DFT results

Experiment gives CsCrCl3 (phase not stated) an ordered moment of 3.2 μB (for Cr, neutron diffraction). CsCrCl3 [C2/m] was studied in GGA-PBEsol (remark: not the ground state), where its largest spin moment on one atom equals 3.319 μB. Measurements on In1 Pb1 (alloy, Fm-3m) find a formation enthalpy of 2.594 kJ/mol, or 0.01344 eV/atom (315 K, liquid tin solution calorimetry). Within SevenNet-0 (machine-learned potential), In1 Pb1 [#12] is found to have a formation energy of 0.0 eV per atom. Within GGA-PBEsol, the (11-20) surface of AuAlSn2 [P-3m1] (9.0 Å film) is found to have a mean distance to the nearest neighbour of 2.704 Å, a distance between the film's outermost nuclei of 7.000 Å and a shortest distance between two atoms of 2.582 Å. Within r2SCAN meta-GGA, a sheet of Cr2I5Br is found to have a largest spin moment on one atom of 2.894 μB. Sc8InGaAl2N12 [P-1] was studied in r2SCAN meta-GGA, where its density equals 4.903 g/cm³, its mean distance to the nearest neighbour equals 2.175 Å, its lattice constant a equals 6.282 Å, its lattice constant b equals 6.283 Å, its lattice constant c equals 8.209 Å and its mean distance from In to its 6 nearest neighbours equals 2.245 Å. Within GGA-PBE, the (010) facet of Al1 Na1 O2 [#33] (film thickness 3.5 Å) is found to have a calculated band gap of 2.6 eV. Within LAK, Al1 B1 N2 [#156] (remark: doubtful: it includes the strain energy of another functional's geometry) is found to have a formation energy of -1.1 eV per atom. Within HSE06 hybrid DFT, a 2D slab of Au1 Br1 is found to have an electron affinity of 2.9 eV. When MnPtSn (F-43m) is measured, the ordered moment is 3.52 μB (cubic half-Heusler, for Mn, 2 K, powder neutron diffraction). Within GGA-PBEsol, C1b MnPtSn is found to have a density of states within about 0.4 eV of the Fermi level of 0.565 states/eV per atom, a spin polarisation near the Fermi level of -11.90 % and a largest spin moment on one atom of 3.591 μB. The neutral Te vacancy (site 5 of 5) in In7 Te10 [#155] (supercell size: 34 atoms, chemical potential limit: In-rich) was studied in r2SCAN meta-GGA (remark: doubtful: it includes the strain energy of another functional's geometry), where its formation energy equals 1.1 eV. Within GGA-PBE, the (100) facet of Na1 O3 Ta1 [#63] (film thickness 7.2 Å) is found to have a surface energy of 0.2 J/m². Within GGA-PBE, the neutral Te vacancy (site 5 of 6) in Bi1 In1 Sb2 Te6 [#44] (periodic cell with 30 atoms) is found to have a density of states within about 0.4 eV of the Fermi level of 0.465 states/eV per atom. Within GGA-PBEsol, Co1 Ni2 Si6 [#164] is found to have a lattice constant a of 3.783 Å, a lattice constant c of 9.240 Å, a density of 5.000 g/cm³, a mean distance to the nearest neighbour of 2.292 Å and a shortest distance between two atoms of 2.264 Å. Within GGA-PBE, a neutral Nb antisite on the Ta site in Nb1 Si6 Ta2 [#21] (36 atoms per supercell, pure elements as reference) is found to have a formation energy of -0.3 eV. The (010) facet of C3 Ta2 V1 [#71] (film thickness 4.4 Å) was studied in optB88-vdW, where its density of states within about 0.2 eV of the Fermi level equals 0.456 states/eV per atom. The (11-20) surface of ZrTiCS [R3m] (6.7 Å film) was studied in RPBE (remark: doubtful: it includes the strain energy of another functional's geometry), where its surface energy equals 1.7 J/m². The (001) facet of In2 Pt1 Sr1 [#63] (film thickness 12.0 Å) was studied in GGA-PBE, where its surface energy equals 0.8 J/m². Measurements on TlI (Pm-3m) find a volume of 36.99 Å³/atom (diffraction). cubic TlI was studied in GGA-PBEsol, where its volume equals 35 Å³ per atom. Within PET-OMat-S+D3(BJ) (machine-learned potential), C2 Ge1 N8 Si1 Sn2 [#6] is found to have a formation energy of 0.2 eV per atom. The (110) facet of monteponite (CdO) (film thickness 6.6 Å) was studied in GGA-PBEsol, where its work function equals 5.1 eV. Within DFT-LDA, the neutral Ba vacancy (8-fold site) in Ba3 Ge1 O5 [#140] (periodic cell with 36 atoms) (remark: doubtful) is found to have a net spin moment of the cell of 2 μB. Within CHGNet 0.3.0 (machine-learned potential), the (11-20) facet of Au1 Ga1 S1 Te1 [#160] (film thickness 8.5 Å) is found to have a surface energy of -0.1 J/m². Within RPBE, Nb1 O5 Sb1 [#36] (remark: doubtful) is found to have a hole mass (harmonic mean over directions) of 2.666 m_e. WMoSSe3 [Cm] was studied in GLLB-SC, where its calculated smallest direct gap equals 1.750 eV.